Computed values

When Ag₃SbO₄ (space group P4̄3n) (+1% uniaxial strain along [110]) is calculated with PET-OMat-S (machine-learned potential) (remark: without LO-TO splitting), the highest phonon wavenumber at q = 0 (without LO–TO splitting) is 644 1/cm.

We ran optPBE-vdW on AlB2-type zirconium boride (+4.5% shear strain between [0001] and [1-100]) (remark: without LO-TO splitting) and found that its highest phonon wavenumber at q = 0 (without LO–TO splitting) is 753 1/cm.

We ran PBEsol+D4 on H₃SBr (space group R3m) (-1.5% uniaxial strain along [1-100]) (remark: without LO-TO splitting) and found that its highest phonon wavenumber at q = 0 (without LO–TO splitting) is 2052 1/cm.

When intermetallic RuPt₃ (space group Cmmm) is calculated with HSE06 (remark: without LO-TO splitting), the highest phonon wavenumber at q = 0 (without LO–TO splitting) is 210 1/cm.

We ran r2SCAN on intermetallic Mg₂Zn₃Al (space group R3̄m) (-1.6% biaxial strain in the (0001) plane) (remark: without LO-TO splitting) and found that its highest phonon wavenumber at q = 0 (without LO–TO splitting) is 346 1/cm.

We ran PBEsol on Sn7Si9 (space group R3m) (remark: without LO-TO splitting) and found that its highest phonon wavenumber at q = 0 (without LO–TO splitting) is 451 1/cm.

We ran rVV10 on IBrCl2 (space group P-1) (at 4 GPa) (remark: without LO-TO splitting) and found that its highest phonon wavenumber at q = 0 (without LO–TO splitting) is 294 1/cm.

In the lab, unstrained ZnO (P63mc) shows a highest zone-centre phonon of 551.7 cm⁻¹ (single crystal, 10 K, inelastic neutron scattering). We ran PBEsol+U on zinc monoxide (ZnO) (-3% biaxial strain in the (10-10) plane) (remark: without LO-TO splitting) and found that its highest phonon wavenumber at q = 0 (without LO–TO splitting) is 568 1/cm.